Ca2Cu2BiAs (space group P-6m2) was studied in PBEsol (remark: without LO-TO splitting), where its highest Γ-point phonon frequency equals 224 cm-1.
Within PET-OMat-S+D3(BJ) (machine-learned potential), Ca2Cd2ZnTe5 (space group R3m) (remark: without LO-TO splitting) is found to have a highest Γ-point phonon frequency of 237 cm-1.
Within HSEsol, In2Se (space group P-3m1) (-0.5% biaxial strain in the (11-20) plane) (remark: without LO-TO splitting) is found to have a highest Γ-point phonon frequency of 131 cm-1.
In the lab, unstrained GeO2 (rutile, P42/mnm) shows a highest zone-centre phonon of 870 cm⁻¹ (single crystal, nonpolarized backscattering Raman). Within rigid-ion Morse (force field), argutite (germanium(IV) oxide) (+1.5% shear strain between [001] and [100]) (remark: without LO-TO splitting) is found to have a highest Γ-point phonon frequency of 975 cm-1.
Within PBEsol, InGa3AlN5 (space group R3m) (remark: without LO-TO splitting) is found to have a highest Γ-point phonon frequency of 764 cm-1.
Within PBEsol, Pb2OSe (space group I-42d) (remark: without LO-TO splitting) is found to have a highest Γ-point phonon frequency of 276 cm-1.
Within optB88-vdW, NiSiGe (space group F-43m) (remark: without LO-TO splitting) is found to have a highest Γ-point phonon frequency of 244 cm-1.
Within MACE-MPA-0 (machine-learned potential), HfZr3Mo4N4 (space group I4mm) (remark: without LO-TO splitting) is found to have a highest Γ-point phonon frequency of 557 cm-1.
Within HSE06, Ag2CuSn (space group P4/mmm) (remark: without LO-TO splitting) is found to have a highest Γ-point phonon frequency of 154 cm-1.
SrAl2O4 (strontium monoaluminate) (space group C2) (-0.75% biaxial strain in the (010) plane) was studied in PBEsol (remark: without LO-TO splitting), where its highest Γ-point phonon frequency equals 900 cm-1.
SrAg5 (space group P6/mmm) (+3% biaxial strain in the (11-20) plane, other dimensions held) was studied in HSE06 (remark: without LO-TO splitting), where its highest Γ-point phonon frequency equals 152 cm-1.
Hg2Zn3S2Te3 (space group R3m) (+1% biaxial strain in the (10-10) plane, other dimensions held) was studied in Stillinger-Weber (force field) (remark: without LO-TO splitting), where its highest Γ-point phonon frequency equals 395 cm-1.